First-principles data

Calculations on LaAl4 (space group I4/mmm, No. 139) with DFT-r2SCAN yield a formation energy of -0.38 eV/atom. In experiments on LaAl4 (β'), the formation enthalpy is -176 kJ/mol.
With DFT-r2SCAN, we obtain for a (120)-oriented surface of Ti3P-type Ta3Ge a surface energy of 2.45 J/m2.
Calculations on NiInO3 (space group P31c) with r2SCAN+U yield a net magnetic moment of 0.00 μB/atom.
With DFT-r2SCAN, we obtain for FeV2S4 (space group C2/m) a largest atomic moment of 3.34 μB, a magnetisation of 0.00 T, a size of the spin polarisation at Fermi level of 100 % and a lead of parallel spins over the best other order of -53 meV per magnetic atom.
Calculations on TlCu3ZnS3 (space group Pmm2) with AFQMC on cohesion (with the RPA's size correction) yield a cohesive energy by AFQMC of 3.38 eV per atom and a share of the cohesive energy that comes from correlation of 52 %.
Calculations on Ag3GaI4 (space group Cm, No. 8) with r2SCAN+rVV10 yield a net magnetic moment of 0.00 μB/atom.
With r2SCAN+rVV10, we obtain for MoSbS4 (space group P21/c, No. 14) a net magnetic moment of 0.00 μB/atom.
With DFT-r2SCAN, we obtain for CrFeGe (space group I4/mmm, No. 139) a largest atomic moment of 3.21 μB, a magnetisation of 0.00 T, a size of the spin polarisation at Fermi level of 0.00 % and a lead of parallel spins over the best other order of -68 meV per magnetic atom.
With DFT-r2SCAN, we obtain for a (11-22)-oriented surface of HfNbMn3Ga (space group P63mc, No. 186) a surface energy of 2.15 J/m2.
Calculations on perovskite DyCrO3 with r2SCAN+U yield a density of 7.99 g/cm³ and an energy above competing phases of -68 meV/atom. Experiment gives DyCrO3 (Pnma) a density of 7850 kg/m³.
Calculations on Ni2AlSi (space group P4/mmm, No. 123) with DFT-r2SCAN yield a shear modulus of 80.7 GPa and a Young's modulus of 213 GPa.
Calculations on LaCu3O2(CO3) (space group P-1, No. 2) with r2SCAN+rVV10 yield a volume of 12.8 Å³/atom.
Calculations on BaAs2O6 (space group P4132, No. 213) with DFT-PBEsol yield a net magnetic moment of 0.00 μB/atom.
With DFT-r2SCAN, we obtain for ZnZrN2 (space group I41/amd, No. 141) a density of 6.61 g/cm³, an energy above competing phases of 77 meV/atom and a cohesive energy of 5.23 eV/atom.
With DFT-r2SCAN, we obtain for K3CS3Cl (space group R-3c) a density of 1.96 g/cm³, an energy above competing phases of 74 meV/atom and a cohesive energy of 3.62 eV/atom.
With DD-r2SCANH with spin-orbit coupling, we obtain for LuB3O6 (space group Pca21) a theoretical band gap of 9.25 eV.
Calculations on La3Th4Ga3 (space group P21/m, No. 11) with DFT-r2SCAN yield a density of 8.73 g/cm³, an energy above competing phases of 51 meV/atom, a cohesive energy of 4.77 eV/atom and a states at Fermi level of 0.98 per eV per atom.
With DFT-HSE06, we obtain for Ag2HgZnF4 (space group I-42m, No. 121) a theoretical least direct gap of 2.95 eV and a theoretical band gap with spin-orbit coupling of 2.51 eV.
With DFT-r2SCAN, we obtain for PbScF7 (space group P-1) a mean voltage with Li down to 1.5 V of 3.78 V, a capacity for Li down to 1.5 V of 278 mAh/g and a change of volume with Li down to 1.5 V of 13 %.
With DFT-r2SCAN, we obtain for NdCrO3 (space group Pnma) a volume of 11.5 Å³/atom. As measured, it has a volume of 11.43 Å³/atom (diffraction).
With DFT-r2SCAN, we obtain for ZrNb4N6 (space group P6322, No. 182) (no spin) a bulk modulus of 276 GPa.
Calculations on LaF3 (space group Pnma, No. 62) with DFT-r2SCAN yield a formation energy of -4.50 eV/atom. Experiment gives LaF3 (P-3c1) a formation enthalpy of -1761 kJ/mol (298 K).
Calculations on CuRu2OI6 (space group P2/m, No. 10) with r2SCAN+rVV10 (remark: the magnetic order is undecided) yield a largest atomic moment of 0.59 μB, a magnetisation of 0.00 T and a size of the spin polarisation at Fermi level of 2 %.
Calculations on TcAu2Tl5 (space group P21/m, No. 11) with DFT-r2SCAN yield a volume of 25.7 Å³/atom.
Calculations on C5H4 (space group I-42m) with r2SCAN+rVV10 yield a density of 1.95 g/cm³, an energy above competing phases of 72 meV/atom and a cohesive energy of 5.39 eV/atom.
Calculations on SrGaS3 (space group Cmmm, No. 65) with DFT-r2SCAN yield a density of 3.72 g/cm³, an energy above competing phases of 182 meV/atom and a cohesive energy of 3.98 eV/atom.
Calculations on Mg3TaO5 (space group I-4m2) with DFT-r2SCAN yield a formation energy of -2.76 eV/atom.
Calculations on MnSb2Se5 (space group P1, No. 1) with r2SCAN+rVV10 yield a density of 5.56 g/cm³, an energy above competing phases of 30 meV/atom and a cohesive energy of 3.23 eV/atom.
With r2SCAN+rVV10, we obtain for MnCuZnP2 (space group P3m1, No. 156) a net magnetic moment of 0.83 μB/atom.
Calculations on FeZrF7 (space group C2/c) with r2SCAN+U+rVV10 yield a density of 4.12 g/cm³ and an energy above competing phases of 10 meV/atom.
Calculations on Li2B3O2N2F (space group Cmc21, No. 36) with DFT-r2SCAN yield a shear modulus of 151 GPa and a Young's modulus of 360 GPa.
Calculations on Zr3Ti2Fe2Pd4Sn5 (space group P42/nmc, No. 137) with DFT-r2SCAN (remark: the magnetic order is undecided) yield a largest atomic moment of 2.56 μB, a magnetisation of 0.12 T, a size of the spin polarisation at Fermi level of 40 % and a lead of parallel spins over the best other order of 0.0 meV per magnetic atom.